DFT results

With r²SCAN+D3(BJ), we obtain for monoclinic Bi2Cd3S2Cl8 (C2/m) an atomic volume of 26.0 A^3/atom. Calculations on hexagonal lanthanum copper sulfide (LaCuS2) (P6_3/mmc) with AM05 yield an atomic volume of 29.0 A^3/atom. As measured, LaCuS2 (P21/c) has a volume of 20.86 Å³/atom (diffraction). With TM, we obtain for trigonal manganese rhodium antimonide (Mn2Rh3Sb) (P-3m1) an atomic volume of 14.7 A^3/atom. With PBEsol, we obtain for monoclinic intermetallic BaAgNiAl5 (C2/m) (ε_[010] = +1.5%, uniaxial) an atomic volume of 19.3 A^3/atom. Calculations on Cs2NaSmCl6 (Fm-3m) with PET-OMat-S (machine-learned potential) yield an atomic volume of 33.4 A^3/atom. With PBEsol, we obtain for tetragonal intermetallic MnPd3Zn4 (P4/mmm) ((001) in-plane biaxial strain of +1%) an atomic volume of 13.6 A^3/atom. Calculations on C7H5Br2NO2 (P-1) (-3% uniaxial strain along [001]) with r²SCAN+D3(BJ) yield an atomic volume of 12.0 A^3/atom. When unstrained C7H5Br2NO2 (P-1) is measured, the volume is 12.35 Å³/atom (293 K, diffraction). With Stillinger-Weber (force field), we obtain for orthorhombic Cd3STe2 (Imm2) an atomic volume of 30.7 A^3/atom. With PBEsol, we obtain for tetragonal strontium copper bromide (SrCuBr4) (I4/mcm) (remark: doubtful) an atomic volume of 28.4 A^3/atom. With CHGNet 0.3.0 (machine-learned potential), we obtain for trigonal manganese oxide (Mn6O) (P-31m) (ε_[11-20] = -1.5%, uniaxial) (remark: doubtful: it relaxed to a cell whose proportions differ from the given one's by over 8%) an atomic volume of 10.2 A^3/atom. With PBEsol, we obtain for orthorhombic niobium boride (Nb3B4) (Immm) ((100) in-plane biaxial strain of -1%) an atomic volume of 10.1 A^3/atom. When unstrained Nb3B4 (Immm) is measured, the volume is 10.97 Å³/atom (diffraction). With PBEsol, we obtain for tetragonal magnesium tantalate (MgTa2O6) (P4_2/mnm) an atomic volume of 11.4 A^3/atom. When it is measured, the volume is 11.38 Å³/atom (diffraction). Calculations on rhombohedral intermetallic ScHf2Fe9 (R-3m) with PBEsol yield an atomic volume of 13.0 A^3/atom. Calculations on orthorhombic scandium nickel germanide (Sc2Ni2Ge3) (Cmcm) with PET-OMat-S (machine-learned potential) yield an atomic volume of 16.0 A^3/atom. Calculations on monoclinic Ge7Se6Te (C2/m) (1.5 GPa) with GAM yield an atomic volume of 25.8 A^3/atom. With PBEsol, we obtain for perovskite bismuth indate (Pna2_1) an atomic volume of 14.0 A^3/atom. As measured, it has a volume of 13.99 Å³/atom (diffraction). Calculations on CaMgPF (P4/nmm) with r²SCAN+rVV10 yield an atomic volume of 17.7 A^3/atom. Calculations on tetragonal GeZnO2 (P4mm) with LDA yield an atomic volume of 14.0 A^3/atom. With rev-vdW-DF2, we obtain for monoclinic HfSbTe4 (C2) an atomic volume of 31.7 A^3/atom. With r2SCAN, we obtain for orthorhombic intermetallic TiMnCoPt (Pmmm) (remark: doubtful: it relaxed to a cell whose proportions differ from the given one's by over 8%) an atomic volume of 13.9 A^3/atom. With CHGNet 0.3.0 (machine-learned potential), we obtain for brookite titanium dioxide an atomic volume of 11.0 A^3/atom. Experimentally, it has a volume of 10.72 Å³/atom (diffraction). With PET-OMAD-S (machine-learned potential), we obtain for Cu3Au-type Pt3Ti an atomic volume of 14.8 A^3/atom. Measurements on it find a volume of 14.80 Å³/atom (diffraction). Calculations on Sr2CN2H2 (P-3m1) with AM05 yield an atomic volume of 16.9 A^3/atom. With r²SCAN+D4, we obtain for monoclinic C7H12Cl6N6O6 (C2) (1 GPa) an atomic volume of 11.0 A^3/atom. Measurements on C7H12Cl6N6O6 (C2) at ambient pressure find a volume of 12.30 Å³/atom (295 K, diffraction).